Q: What does PET-OMat-S (machine-learned potential) give for the BrNbSe (001) surface in #216 (t_film = 15.5 Å)?
A: The surface energy is 0.14 J/m².

Q: What does GFN1-xTB (tight binding) give for ordered GaP0.5As0.5 in #8?
A: The volume is 23.2 Å³ per atom.

Task: estimate the PET-OMat-S+D3(BJ) (machine-learned potential) result for Cs2O6Rb2SeW in #143.
Answer: bulk modulus 20 GPa

Q: What does r2SCAN+D3(BJ) give for NbSe8W3 in #25?
A: The density is 8.477 g/cm³, the mean distance to the nearest neighbour is 2.537 Å, the lattice constant a is 3.340 Å, the lattice constant b is 12.94 Å, the lattice constant c is 5.784 Å and the mean distance from W to its 6 nearest neighbours is 2.537 Å.

Task: estimate the SevenNet-l3i5 (machine-learned potential) result for AlO4ScZn in #160.
Answer: shear modulus (Hill average) 68.06 GPa, Young's modulus (Hill average) 180.7 GPa, elastic constant C11 266.0 GPa, elastic constant C12 134.2 GPa, elastic constant C13 120.0 GPa and elastic constant C33 292.4 GPa

Q: What does PET-OMat-S (machine-learned potential) give for CoGeNiSi in #11?
A: The lowest optical phonon at the zone centre (negative if imaginary) is 124.0 cm⁻¹.

Task: estimate the GGA-PBEsol result for CuPt-ordered In2AsSb in R3m.
Answer: volume 31.4 Å³ per atom

Q: What does GGA-PBE give for the neutral V_{Si} defect in A15 Nb3Si (32-atom supercell, Nb-rich conditions)?
A: The formation energy is 3.11 eV.

Task: estimate the HSE06@PBE result for the ordered Zr0.5Hf0.5O2 (100) surface in #119 (t_film = 6.0 Å).
Answer: ionization energy 7.69 eV

Task: estimate the SevenNet-l3i5 (machine-learned potential) result for the LiZn (110) surface in #221 (t_film = 8.6 Å).
Answer: surface energy 0.37 J/m²

Task: estimate the PET-OMAD-S (machine-learned potential) result for AsSSe2Tl3 in #8.
Answer: bulk modulus 23 GPa

Q: What does GGA-PBEsol give for the ordered CoGe0.5Si0.5 (100) surface in #4 (t_film = 13.4 Å)?
A: The work function is 4.59 eV.

Q: What does PBE+D3(BJ) give for a neutral Rb vacancy in RbKSn2O3 in R-3m (under +1% of biaxial strain in the (0001) plane (on the ordered crystal's own axes), 28-atom cell, from the pure elements)?
A: The formation energy is 2.90 eV.

Q: What does r²SCAN give for As2Se3Y4 in #187?
A: The lattice constant a is 8.554 Å, the lattice constant c is 3.949 Å, the density is 4.926 g/cm³, the mean distance to the nearest neighbour is 2.834 Å and the mean distance from As to its 6 nearest neighbours is 3.162 Å.

Q: What does GGA-PBE give for the (010) surface of VCoSi in Pnma (5.3 Å film)?
A: The density of states within about 0.2 eV of the Fermi level is 1.494 states/eV per atom.

Q: What does GGA-PBE give for Nb substituting for Hf (6-fold site) in Hf2Zr2N3 in R3m (1 in 8)?
A: The substitution energy is 1.40 eV.

Q: What does GGA-PBEsol give for the Mo2NbW (010) surface in #35 (t_film = 9.1 Å) (remark: doubtful: it includes the strain energy of another functional's geometry)?
A: The surface energy is 3.21 J/m².

Task: estimate the r²SCAN result for the (001) surface of ZrSi2 in Cmcm (9.1 Å film).
Answer: work function 4.37 eV
When ZrSi2 (Cmcm) is measured, the work function is 3.9 eV.

Task: estimate the GGA-PBEsol result for Fe2MnNi6Pt3 in #25.
Answer: formation energy -0.17 eV per atom

Task: estimate the PET-OMAD-S (machine-learned potential) result for the neutral Cu_{Al} defect (next to 6 Cu and 2 Ru) in Al2CuRu in #38 (24-atom cell, chemical potentials of the pure elements).
Answer: formation energy 0.85 eV

Task: estimate the MACE-MPA-0 (machine-learned potential) result for Li2Sr2CTe in Pmn21 (remark: doubtful: it relaxed to a cell whose proportions differ from the given one's by over 8%).
Answer: shear modulus (Hill average) 16.86 GPa and Young's modulus (Hill average) 42.69 GPa

Q: What does GGA-PBE give for the H6MgSr2 (10-10) surface in #164 (t_film = 14.1 Å) (remark: doubtful: it includes the strain energy of another functional's geometry)?
A: The surface energy is 0.66 J/m².

Task: estimate the PW91 result for the beta-MoSi2 (0001) surface (t_film = 8.8 Å).
Answer: work function 4.19 eV
As measured, MoSi2 (I4/mmm) has a work function of 4.73 eV.

Task: estimate the PET-OMAD-S (machine-learned potential) result for W2VMoSi8 in P-1.
Answer: bulk modulus 202 GPa

Q: What does GFN1-xTB (tight binding) give for C in P43212?
A: The volume is 5.4 Å³ per atom.
As measured, C (Fd-3m) has a volume of 5.67 Å³/atom (293 K, diffraction).

Q: What does DFT-LDA give for the (11-20) surface of ZrC in R3m (9.9 Å film)?
A: The work function is 2.51 eV.
In experiments on ZrC (Fm-3m), the work function is 3.8 eV.

Q: What does GGA-PBE give for LaNbO8Si2 in #119 (remark: without LO-TO splitting)?
A: The highest zone-center phonon is 1006 cm⁻¹.

Task: estimate the GGA-PBE result for the Ga_{Hg} defect in potarite (HgPd) (sublattice concentration 1/16).
Answer: density of states within about 0.4 eV of the Fermi level 0.336 states/eV per atom

Task: estimate the r²SCAN result for the neutral V_{C} defect in C3GeTa4 in #215 (64-atom cell, chemical potentials of the pure elements).
Answer: formation energy 2.24 eV

Task: estimate the GGA-PBEsol result for the ordered In0.5Al0.5N (11-20) surface in #166 (t_film = 4.6 Å).
Answer: work function 4.53 eV

Task: estimate the r²SCAN result for the neutral V_{O} defect (next to 1 Ga) in Al2GaInO6 in #8 (30-atom cell, chemical potentials of the pure elements) (remark: doubtful: it includes the strain energy of another functional's geometry).
Answer: formation energy 4.23 eV

Q: What does GGA-PBE give for Fe4LaP12 in #204?
A: The lattice constant a is 7.827 Å.
Experiment gives it a = 7.834 Å (single crystal, 300 K, synchrotron X-ray azimuthal scan).